Zr2IrP (P-1, triclinic) by HSE12s => density of states within about 0.4 eV of the Fermi level 0.525 states/eV per atom
TiTaRu6 (P4/mmm, tetragonal), neutral ruthenium monovacancy (VRu) (next to 8 Ru, 2 Ta and 2 Ti), 32-atom cell by r2SCAN+SOC => density of states within about 0.4 eV of the Fermi level 1.075 states/eV per atom
ilmenite-type zinc tin trioxide, iron-on-zinc substitution (FeZn), 1 in 8 by PBEsol+U => net spin moment of the cell 4.001 μB, largest spin moment on one atom 3.758 μB
Sr2Sb2Te (I4/mmm, tetragonal) by r2SCAN meta-GGA => formation energy -1.2 eV per atom
rutile magnesium difluoride, (001) facet, 13.8 Å film by DFT-LDA => electron affinity 1.6 eV
NbMo3Se7Te (P1, triclinic) by r2SCAN+D3(BJ) => lattice constant a 3.374 Å, lattice constant b 5.843 Å, lattice constant c 13.46 Å
Sr4FeSbO8 (Cmmm), N substituting for O (next to 1 Fe), 1 in 16 by r2SCAN meta-GGA (remark: not the ground state) => substitution energy 4.4 eV
UAsTe (P4/nmm, tetragonal) by DFT (PBEsol) => lattice constant a 4.071 Å, lattice constant c 8.656 Å [lab value: a = 4.167, c = 8.764 Å (diffraction)]